Simulation summary

We ran optB88-vdW on an ultrathin sheet of 1T-platinum diselenide [No. 164] (3L) (remark: doubtful) and found that its density of electronic states g(E) within roughly 0.2 eV on either side of the Fermi level is 0.176 states/eV per atom. When Sn$_{\mathrm{i}}$[0] in trigonal ordered Sn$_{0.375}$Si$_{0.125}$Ge$_{0.5}$ [No. 156] (32-atom host supercell) is calculated with RPBE, the density of electronic states g(E) within roughly 0.4 eV on either side of the Fermi level is 0.234 states/eV per atom. We ran r²SCAN+D3(BJ) on an ultrathin sheet of hexagonal WAsBr [No. 186] (3L) (remark: doubtful) and found that its work function is 6.01 eV. We ran PBE on rhombohedral Rb$_{3}$Au$_{3}$Sb$_{2}$ [No. 166] and found that its atomic volume is 35.2 Å³/atom. In the lab, it shows a volume of 32.49 Å³/atom (diffraction). When Ga$_{\mathrm{Sn}}$ in rhombohedral PbSnSe$_{2}$ [No. 166] (1/7 substitution) is calculated with PBE (remark: doubtful), the substitutional energy is 0.16 eV. When a (110)-oriented surface of CsCl-type PdCu (d$_{slab}$ = 8.5 Å) is calculated with PBE (remark: doubtful), the density of electronic states g(E) within roughly 0.2 eV on either side of the Fermi level is 0.712 states/eV per atom. We ran PBEsol on Vac$_{\mathrm{Hf}}$[0] in orthorhombic hafnium digermanide [No. 63] (30-atom host supercell) and found that its average outward relaxation of the first-neighbor shell around the defect is -0.105 Å and its maximum host-atom displacement is 0.198 Å. When the (010) surface of Mn2Fe3 [Fmmm] (5.9 Å film) is calculated with optB88-vdW (remark: doubtful: it includes the strain energy of another functional's geometry), the surface energy γ is 3.05 J/m^2. When a (110)-oriented surface of cubic magnesium silicide (d$_{slab}$ = 6.7 Å) is calculated with PBE+D3(BJ) (remark: doubtful: it includes the strain energy of another functional's geometry), the surface energy γ is 1.13 J/m^2. We ran PBEsol on eta2-AlCu and found that its shortest interatomic distance is 2.378 Å. We ran PBEsol on tetragonal Na$_{2}$SbPN$_{4}$ [No. 82] and found that its ε$_{s}$ is 10.9. When a neutral Hf vacancy in AlB2-type HfB2 [P6/mmm] (24-atom cell) is calculated with PBEsol, the density of electronic states g(E) within roughly 0.4 eV on either side of the Fermi level is 0.160 states/eV per atom. We ran HSE06@PBE on a (11$\bar{2}$0)-oriented surface of trigonal ordered Mg$_{0.25}$Zn$_{0.75}$O [No. 156] (d$_{slab}$ = 6.6 Å) and found that its calculated band gap E$_{g}$ is 3.46 eV. In the lab, Mg0.25Zn0.75O (alloy, wurtzite, P63mc) shows a band gap of 3.8 eV (film, 300 K, optical absorption). We ran PET-OMat-S (machine-learned potential) on Mo$_{\mathrm{i}}$[0] in monoclinic TaMo$_{3}$S$_{6}$Se$_{2}$ [No. 6] (24-atom cell, chemical potentials of the pure elements) (remark: doubtful: it includes the strain energy of another functional's geometry) and found that its E$_{form}$ is 0.72 eV. When a (11$\bar{2}$0) surface slab of ordered Hf$_{0.5}$Zr$_{0.5}$ (thickness of about 8 Å, with substitution of the outermost Hf by Al) is calculated with PBEsol, the work function is 3.55 eV. When tetragonal Fe$_{5}$Co$_{4}$Pd [No. 123] is calculated with PBEsol, the cell parameter a is 2.753 Å and the cell length c is 15.08 Å. When CdAlGaTe4 [I-4] is calculated with PBEsol, the K$_{0}$ is 30 GPa. We ran PBE on a (11$\bar{2}$0)-oriented surface of rhombohedral antimony [No. 166] (d$_{slab}$ = 6.6 Å) and found that its valence band maximum below the vacuum level is 4.69 eV. We ran PBE on the (110) surface of TiHfCN [P4/mmm] (9.0 Å film) and found that its nearest-neighbor distance averaged over all atoms is 2.146 Å, its distance between the top and bottom atomic planes of the slab is 6.831 Å and its shortest interatomic distance is 2.006 Å. When rock-salt zinc oxide is calculated with LDA, the K$_{0}$ is 222 GPa. Experimentally, it has a bulk modulus of 194 GPa (powder, 300 K, high-pressure X-ray diffraction). We ran PBEsol on Vac$_{\mathrm{Si}}$[0] in C40 chromium disilicide (27-atom host supercell) (remark: doubtful: the moment doesn't fit the electron count, so bands are partly filled on this k-mesh) and found that its net spin magnetic moment per cell is 2.378 μB and its maximum site-projected spin moment is 0.521 μB. We ran r2SCAN on orthorhombic BIn$_{3}$Sb$_{2}$As$_{2}$ [No. 38] and found that its ΔH$_{f}$ is 0.03 eV/atom. When monoclinic Mn$_{3}$Co$_{3}$S$_{2}$O$_{4}$ [No. 12] is calculated with PBE, the density of electronic states g(E) within roughly 0.4 eV on either side of the Fermi level is 0.765 states/eV per atom, the spin polarization around the Fermi energy is -24.68 % and the maximum site-projected spin moment is 2.480 μB. We ran r²SCAN+D4+SOC on a (11$\bar{2}$0) surface slab of zinc selenide (thickness of about 8 Å, with substitution of the outermost Se by S) and found that its conduction band minimum below the vacuum level is 3.66 eV. When Ga2TeS [R3m] is calculated with PET-OMat-S+D3(BJ) (machine-learned potential), the K$_{0}$ is 28 GPa. When a (11$\bar{2}$0)-oriented surface of trigonal ordered Cd$_{0.5}$Zn$_{0.5}$Te [No. 156] (d$_{slab}$ = 6.8 Å) is calculated with PBE+D3(BJ), the valence band maximum below the vacuum level is 5.38 eV. We ran AM05 on In$_{\mathrm{i}}$[0] in orthorhombic In$_{3}$AsSb$_{2}$ [No. 44] (-0.75% biaxial strain in the (100) plane (cubic {110}), 30-atom supercell, referenced to the pure elements) (remark: doubtful: it includes the strain energy of another functional's geometry) and found that its E$_{form}$ is 1.53 eV. When Li$_{\mathrm{Zn}}$ (site 2 of 3) in rhombohedral ordered Cd$_{0.25}$Zn$_{0.75}$O [No. 160] (1/12 substitution) is calculated with PBE, the cell parameter a is 3.320 Å, the cell length c is 33.25 Å, the average distance from the impurity site to the 4 nearest atoms is 2.023 Å and the change in cell volume per atom is -1.075 %. When Vac$_{\mathrm{Ni}}$[0] (site 2 of 2) in orthorhombic CoNiSi$_{4}$ [No. 74] (24-atom host supercell) is calculated with PBEsol, the density of electronic states g(E) within roughly 0.4 eV on either side of the Fermi level is 0.255 states/eV per atom. When monoclinic Pd$_{3}$Ni [No. 15] is calculated with r2SCAN, the density of electronic states g(E) within roughly 0.2 eV on either side of the Fermi level is 0.829 states/eV per atom, the spin polarization around the Fermi energy is -59.56 % and the maximum site-projected spin moment is 1.117 μB. When Zr substituting for Nb in NbRuAl2 [I-4m2] (12.5% Zr) is calculated with WC, the density of electronic states g(E) within roughly 0.4 eV on either side of the Fermi level is 0.466 states/eV per atom. We ran PBEsol on a neutral Co-on-Nb antisite in TaNbCo4 [F-43m] (24-atom cell) and found that its density of electronic states g(E) within roughly 0.4 eV on either side of the Fermi level is 1.425 states/eV per atom, its spin polarization around the Fermi energy is -18.45 % and its maximum site-projected spin moment is 1.263 μB.